Simulation summary

With r2SCAN meta-GGA, we obtain for the (311) facet of Cu3Au-type MnPt3 (7.0-Å-thick slab) an electron work function of 5.00 eV.
Calculations on the (010) surface of Zr2PtGe (space group P21/m) (7.8 Å film) with DFT-LDA yield an electron work function of 3.79 eV.
Calculations on the (001) facet of WInO4 (space group P21/c) (8.0-Å-thick slab) with DFT (PBEsol) yield an electron work function of 6.13 eV.
With DFT-LDA, we obtain for the (010) surface of Y6CSe5 (space group C2/m) (11.9 Å film) an electron work function of 2.99 eV.
With r2SCAN meta-GGA, we obtain for a (10-11) slab of YSi2 (yttrium disilicide) (ca. 8 Å thick, outermost silicon exchanged for gallium) an electron work function of 4.14 eV.
Calculations on the (010) facet of Mg5VRh6 (space group Cmmm) (6.5-Å-thick slab) with r²SCAN+rVV10 yield an electron work function of 4.23 eV.
Calculations on the (11-20) facet of NiCu3Al (space group R3m) (9.1-Å-thick slab) with MS1 (remark: doubtful) yield an electron work function of 4.29 eV.
Calculations on the (100) facet of SrAu2AgGe (space group Imm2) (8.8-Å-thick slab) with r²SCAN+D3(BJ)-ATM yield an electron work function of 3.71 eV.
With r2SCAN meta-GGA, we obtain for the (101) facet of Ta4CoAl (space group P4/mcc) (7.8-Å-thick slab) an electron work function of 4.34 eV.
Calculations on the (001) facet of RhNi4Cu4 (space group I4/mmm) (7.0-Å-thick slab) with WC (remark: doubtful) yield an electron work function of 4.76 eV.
Calculations on the (001) facet of NaCl-type indium monoselenide (8.7-Å-thick slab) with DFT (PBEsol) (remark: doubtful) yield an electron work function of 4.34 eV. Experiment gives InSe (R3m) a work function of 4.5 eV ((001) face, XPS secondary-electron cutoff).
With optB88-vdW, we obtain for the (110) surface of NbNi2Al (space group P4/mmm) (13.7 Å film) an electron work function of 4.27 eV.
Calculations on the (110) facet of V3Cr5 (space group P4/mmm) (10.1-Å-thick slab) with DFT-LDA yield an electron work function of 4.97 eV.
With r2SCAN meta-GGA, we obtain for the (110) facet of W2Rh3Zn (space group P4/mmm) (7.8-Å-thick slab) an electron work function of 4.73 eV.
With DFT-LDA, we obtain for a (001) slab of Au2Cu (ca. 11 Å thick, outermost gold exchanged for palladium) an electron work function of 5.45 eV.
With r2SCAN meta-GGA, we obtain for a (001) slab of Pt5Ni4 (thickness ≈ 8 Å, indexed as {210} in the underlying cubic cell, Cu substituted for the outermost Ni) (remark: doubtful) an electron work function of 4.85 eV.
With SG4, we obtain for the (0001) surface of Ti4Al3 (space group P63/m) (6.7 Å film) an electron work function of 4.31 eV.
Calculations on the (010) facet of IrNi5 (space group Cm) (6.4-Å-thick slab) with r2SCAN meta-GGA yield an electron work function of 4.46 eV.
With r²SCAN+rVV10, we obtain for the (100) surface of TiNi2Cu (space group Pmmn) (4.2 Å film) an electron work function of 4.62 eV.
With HSEsol, we obtain for the (0001) facet of Co3PtNi3 (space group P63/m) (8.2-Å-thick slab) (remark: doubtful: the run may have ended in a false, metastable or unconverged electronic or spin state) an electron work function of 4.47 eV.
Calculations on the (100) facet of Ti4MoBi (space group C2/m) (14.3-Å-thick slab) with r2SCAN meta-GGA yield an electron work function of 3.57 eV.
Calculations on the (100) facet of MnAu2Ag (space group I-4m2) (4.0-Å-thick slab) with r2SCAN meta-GGA yield an electron work function of 4.52 eV.
With DFT (PBEsol), we obtain for the (100) facet of La2Ni2Ga (space group P4/mbm) (7.2-Å-thick slab) an electron work function of 2.62 eV.
Calculations on the (11-20) surface of Ba2PtSi (space group R3m) (6.5 Å film) with r²SCAN+SOC yield an electron work function of 2.46 eV.